compound, space group, case, functional, remark, result, experiment
ZnAl2Se4, I41/amd, -, r2SCAN0, -, calculated largest gap near EF 3.421 eV; calculated energy separation between the highest filled and lowest empty states 3.421 eV, "ZnAl2Se4 (I-4): band gap = 3.5 eV (single crystal, 298 K)"
rhombohedral MnSc2MgO6, "R-3, No. 148", -, LDA, -, calculated largest gap near EF 1.775 eV; calculated energy separation between the highest filled and lowest empty states 1.775 eV, -
Al6Ge5, R-3c, -, HSE, -, calculated largest gap near EF 0.847 eV; calculated energy separation between the highest filled and lowest empty states 0.847 eV, -
ordered MoS1.5Te0.5, -, 2D form, EV93, -, calculated largest gap near EF 1.379 eV; calculated energy separation between the highest filled and lowest empty states 1.379 eV, -
hexagonal silver aluminate, "P63/mmc, No. 194", "arsenic replacing aluminum, 1 of 8 replaced", DD-RSH-CAM+SOC, -, calculated largest gap near EF 1.523 eV; calculated energy separation between the highest filled and lowest empty states 1.523 eV, "undoped AgAlO2 (β, cristobalite type): band gap = 2.95 eV"
rhombohedral GaLiRb2F6, "R-3m, No. 166", "aluminum replacing gallium (site 2 of 2), 1 of 4 replaced", HISS, -, calculated largest gap near EF 10.14 eV; calculated energy separation between the highest filled and lowest empty states 10.14 eV, -
Fr2NaAlCl6, Fm-3m, -, HSE, -, calculated largest gap near EF 5.383 eV; calculated energy separation between the highest filled and lowest empty states 5.383 eV, -
orthorhombic scandium(III) sulfide, "Fddd, No. 70", -, OFR2, -, calculated largest gap near EF 1.211 eV; calculated energy separation between the highest filled and lowest empty states 1.211 eV, band gap = 2.8 eV
tetragonal ZnMg2O3, "P42/mmc, No. 131", "cadmium replacing zinc, 1 of 8 replaced", LDA, -, calculated largest gap near EF 1.912 eV; calculated energy separation between the highest filled and lowest empty states 1.912 eV, -
alpha-PbO2-type GeO2, Pbcn, "Cu substituting for Ge, 1 in 8", r²SCAN, -, calculated largest gap near EF 1.978 eV; calculated energy separation between the highest filled and lowest empty states 0.000 eV, "undoped GeO2 (rutile, P42/mnm): band gap = 4.68 eV (10 K, optical absorption)"
perovskite TiYO3, "Pnma, No. 62", "ruthenium replacing titanium, 1 of 8 replaced", r2SCAN+D3(BJ)-ATM, -, calculated largest gap near EF 0.443 eV; calculated energy separation between the highest filled and lowest empty states 0.000 eV, "undoped TiYO3 (orthorhombic perovskite, Pnma): band gap = 1.0 eV (Mott gap)"
tetragonal Cd3BeS4, "I-42m, No. 121", "gallium replacing cadmium (site 2 of 2), 1 of 12 replaced", r²SCAN, -, calculated largest gap near EF 2.032 eV; calculated energy separation between the highest filled and lowest empty states 0.000 eV, -
wurtz-kesterite copper zinc silicon sulfide, -, "gold replacing zinc, 1 of 4 replaced", r2SCAN+SOC, -, calculated largest gap near EF 1.953 eV; calculated energy separation between the highest filled and lowest empty states 0.000 eV, "undoped Cu2ZnSiS4 (orthorhombic, wurtzite-derived, Pmn21): band gap = 2.94 eV"
orthorhombic Ag2GeS3, "Cmc21, No. 36", "tin replacing germanium, 1 of 6 replaced", HSE, -, calculated largest gap near EF 1.620 eV; calculated energy separation between the highest filled and lowest empty states 1.620 eV, undoped Ag2GeS3 (Cmc21): band gap = 1.98 eV (optical absorption edge)
trigonal Al4In2P5As, "P3m1, No. 156", "neutral phosphorus vacancy (site 5 of 5), calculated in a cell of 48 atoms", HSE, doubtful, calculated largest gap near EF 0.639 eV; net spin magnetisation per cell 0.500 Bohr magnetons; largest single-site spin moment (m_max) 0.065 Bohr magnetons, -
monoclinic Al3Ga3N2P4, "Pm, No. 6", -, HSE, -, calculated largest gap near EF 1.085 eV; calculated energy separation between the highest filled and lowest empty states 1.085 eV, -
LiNbO2, P63/mmc, "Al substituting for Li, 1 in 8", HSE, -, calculated largest gap near EF 1.827 eV; calculated energy separation between the highest filled and lowest empty states 0.000 eV, -
spinel silicon nitride, -, -, LAK, -, calculated largest gap near EF 4.427 eV; calculated energy separation between the highest filled and lowest empty states 4.427 eV, "band gap = 4.85 eV (powder, soft X-ray emission and absorption)"
CsCuBr3, C2221, "Ag substituting for Cu, 1 in 8", r2SCAN+D4, -, calculated largest gap near EF 3.089 eV; calculated energy separation between the highest filled and lowest empty states 0.433 eV, "undoped CsCuBr3 (orthorhombic, face-sharing octahedral dimers, C2221): band gap = 1.8 eV (powder, 300 K, diffuse reflectance UV-Vis)"
scheelite lutetium orthovanadate, -, "cadmium replacing vanadium, 1 of 4 replaced", mBEEF, -, calculated largest gap near EF 1.506 eV; calculated energy separation between the highest filled and lowest empty states 0.000 eV, undoped LuVO4 (I41/amd): band gap = 3.79 eV (normal-incidence reflectance maximum)
MgCd2ZnO4, P2/m, -, HSE, -, calculated largest gap near EF 1.936 eV; calculated energy separation between the highest filled and lowest empty states 1.936 eV, -
monoclinic ThSrK2Se4, "P2/m, No. 10", -, DD-r2SCANH, -, calculated largest gap near EF 3.614 eV; calculated energy separation between the highest filled and lowest empty states 3.614 eV, -
orthorhombic tantalum pentoxide, "Pmmn, No. 59", "aluminum replacing tantalum, 25% Al-doped", HSEsol, -, calculated largest gap near EF 1.030 eV; calculated energy separation between the highest filled and lowest empty states 0.000 eV; net spin magnetisation per cell 2 Bohr magnetons; largest single-site spin moment (m_max) 0.861 Bohr magnetons, Ta2O5 (phase not stated): band gap = 4.0 eV (n-type)
wurtz-stannite CdLi2GeO4, -, "mercury replacing cadmium, 1 of 4 replaced", optPBE-vdW, -, calculated largest gap near EF 1.971 eV; calculated energy separation between the highest filled and lowest empty states 1.971 eV, -
Sn3Ge3Se2Te4, P1, -, r²SCAN, -, calculated largest gap near EF 0.461 eV; calculated energy separation between the highest filled and lowest empty states 0.461 eV, -
trigonal GaRbSbH, "P3m1, No. 156", "neutral rubidium self-interstitial, calculated in a cell of 36 atoms", optB86b-vdW, -, calculated largest gap near EF 0.627 eV; calculated energy separation between the highest filled and lowest empty states 0.000 eV, -
rhombohedral RhYF6, "R-3, No. 148", -, DD-RSH-CAM, -, calculated largest gap near EF 8.860 eV; calculated energy separation between the highest filled and lowest empty states 8.860 eV, -
triclinic CsH5P2O8, "P-1, No. 2", -, GW (G0W0 from PBE), -, calculated largest gap near EF 8.495 eV; calculated energy separation between the highest filled and lowest empty states 8.495 eV, -
orthorhombic Zn3CdS3Se, "Amm2, No. 38", "neutral zinc antisite on the cadmium site, calculated in a cell of 32 atoms", RS-DDH, -, calculated largest gap near EF 2.446 eV; calculated energy separation between the highest filled and lowest empty states 2.446 eV, -
trigonal Nb4Ba5O15, "P-3m1, No. 164", "aluminum replacing niobium (3-fold site), 1 of 4 replaced", M06-2X, doubtful, calculated largest gap near EF 4.063 eV, undoped Nb4Ba5O15 (P-3m1): band gap = 3.8 eV
monoclinic Al3Ga4P4As3, "Cm, No. 8", -, GGA-PBEsol, -, calculated largest gap near EF 1.323 eV; calculated energy separation between the highest filled and lowest empty states 1.323 eV, -
chalcopyrite copper gallium telluride, -, "manganese replacing copper, 1 of 8 replaced", r²SCAN, -, calculated largest gap near EF 0.539 eV; calculated energy separation between the highest filled and lowest empty states 0.000 eV, "undoped CuGaTe2 (chalcopyrite, I-42d): band gap = 1.23 eV"